Computed values

formula  symmetry  case  method  remark  result  experiment
Pb₂Cs₂STe₂ (010)  C2/m, monoclinic  7.9 Å thin film  DFT (PBEsol)  -  ionization potential (IP) 4.08 eV  -
In₂Ag₇Ba₃  R-3m, rhombohedral  -  DFT (PBEsol)  without LO-TO splitting  maximum zone-center phonon frequency (no LO-TO splitting) 159 1/cm  -
SnCdO₃ (100)  Pnma, orthorhombic  11.2 Å thin film  HSE03  -  ionization potential (IP) 7.11 eV  -
Pt₇HfCa₂P₃  I-4m2, tetragonal  neutral Pt monovacancy (V_{Pt}) (site 4 of 4), supercell size: 26 atoms  HSE06 hybrid DFT  -  DOS within ~0.4 eV of EF 0.248 states/eV per atom  -
Be₃N₂ (10-10)  P6₃/mmc, hexagonal  7.4 Å thin film  HSE06 hybrid DFT  -  calculated Eg^dir 4.018 eV  Be3N2 (Ia-3): band gap = 3.8 eV (film, ellipsometry)
MnTiSb (001)  Pnma, orthorhombic  11.7 Å thin film  r2SCAN+rVV10  doubtful: the run may have ended in a false, metastable or unconverged electronic or spin state  surface energy 1.75 J m-2  -
RhPdSrGe₂  P4/nmm, tetragonal  neutral Rh monovacancy (V_{Rh}), supercell size: 30 atoms  r2SCAN+D3(BJ)-ATM  -  DOS within ~0.4 eV of EF 0.458 states/eV per atom  -
Al₂Fe₃Si (10-10)  P6₃/mmc, hexagonal  12.4 Å thin film  HISS  -  calculated electronic band gap 0.00 eV  -
MnCo7  Fm-3m  neutral Co vacancy (next to 12 Co), 32-atom cell, Co-rich  PET-OMat-S (machine-learned potential)  -  defect formation energy 2.02 eV  -
Ti5WCo4  P4/mmm  (110) surface, 6.4 Å film  r2SCAN+rVV10  -  work function 4.46 eV  -
Ga2PbBr6  R3  Ge substituting for Ga (site 1 of 2), 1 in 8  rSCAN  -  total magnetization of the cell 1 Bohr magnetons; max. atomic spin moment ms 0.253 Bohr magnetons  -
ordered MoS₁.₂₅Se₀.₇₅  P3m1, trigonal  neutral antisite Se on the S sublattice (Se_{S}) (site 1 of 5), relative to the pure elements, supercell of 36 atoms  MACE-MPA-0+D3(BJ) (machine-learned potential)  -  defect formation energy 0.40 eV  -
VMoW₂Se₈  Pmm2, orthorhombic  neutral W monovacancy (v_{W}) (site 2 of 2), supercell size: 24 atoms  r2SCAN+rVV10  doubtful: a missing or small moment may come from starting with too little spin, or none  DOS within ~0.4 eV of EF 0.606 states/eV per atom  -
CdBa₂P₂ (100)  Cmc2₁, orthorhombic  8.9 Å thin film  optPBE-vdW  doubtful: it includes the strain energy of another functional's geometry  surface energy 0.86 J m-2  -
InZnSr₃  Cmcm, orthorhombic  -  DFT (PBEsol)  -  DOS within ~0.2 eV of EF 0.627 states/eV per atom  -
AlBaGe  P6₃/mmc, hexagonal  neutral Ba interstitial (Baᵢ), supercell size: 48 atoms  r2SCAN meta-GGA  -  DOS within ~0.4 eV of EF 0.389 states/eV per atom  -
ordered CaCd₀.₅Hg₀.₅Ge  P-4m2, tetragonal  -  DFT-LDA  -  DOS within ~0.4 eV of EF 0.314 states/eV per atom  -
H₃OBr  -  neutral O monovacancy (V_{O}) in a sheet, supercell size: 35 atoms  HSE06 hybrid DFT  doubtful  electron affinity 1.91 eV  -
VWS₂Se₂  P1, triclinic  As substituting for S (As_{S}) (site 4 of 4), site fraction 1/8  HSE06+D3(BJ)  doubtful: the cell isn't fully relaxed  ΔE_sub 1.99 eV  -
CdPb₂S₃ (100)  Immm, orthorhombic  4.0 Å thin film  TPSS  -  electron affinity 2.81 eV  -
PtRu₆  R-3m, rhombohedral  -  PET-OMAD-S (machine-learned potential)  -  GH 181.6 GPa; Hill Young's modulus EH 456.9 GPa; elastic stiffness constant C11 592.9 GPa; elastic stiffness constant C12 200.9 GPa; elastic stiffness constant C13 164.4 GPa; elastic stiffness constant C33 590.2 GPa  -
Cu₂Al₃Mo  Imm2, orthorhombic  -  EAM (force field)  doubtful: it relaxed to a cell whose proportions differ from the given one's by over 8%  atomic volume 15.7 A^3/atom  -
InLuI₆  C2, monoclinic  sheet, layer count 1  mBEEF  -  direction-averaged hole mass mh (harmonic mean) 0.762 m_0  -
FeSr₂As₂O₆  C2/m, monoclinic  -  DFT (PBEsol)  -  max. atomic spin moment ms 3.386 Bohr magnetons  -
PdIrNb₂ (110)  P4/mmm, tetragonal  7.9 Å thin film  HSE06 hybrid DFT  -  work function 4.03 eV  -
ordered Mg₀.₂₅Cd₀.₇₅S₀.₂₅Te₀.₇₅  R3m, rhombohedral  -  DFT-LDA  -  direction-averaged hole mass mh (harmonic mean) 0.168 m_0  -
RuY₃Ba (001)  Pmma, orthorhombic  6.6 Å thin film  DFT (PBEsol)  -  work function 2.72 eV  -
RbMgCrBr6  -  (11-20) film, about 10 Å thick, with I for the outermost Br  r2SCAN meta-GGA  -  electron affinity 5.56 eV  -
Zr₄C₃O  Cmmm, orthorhombic  neutral O monovacancy (V_{O}), relative to the pure elements, supercell of 32 atoms  MACE-MPA-0 (machine-learned potential)  -  defect formation energy 5.55 eV  -
Sc₄AsTe₃ (100)  I4/mmm, tetragonal  11.4 Å thin film  HSEsol  -  DOS within ~0.2 eV of EF 0.552 states/eV per atom  -
Ga3NAsSb  Imm2  (010) surface, 7.8 Å film  MACE-MPA-0 (machine-learned potential)  -  surface energy 0.27 J m-2  -
InAg₂  P-6m2, hexagonal  neutral In monovacancy (V_{In}) (site 3 of 3), supercell size: 48 atoms  r2SCAN meta-GGA  doubtful  DOS within ~0.4 eV of EF 0.242 states/eV per atom  -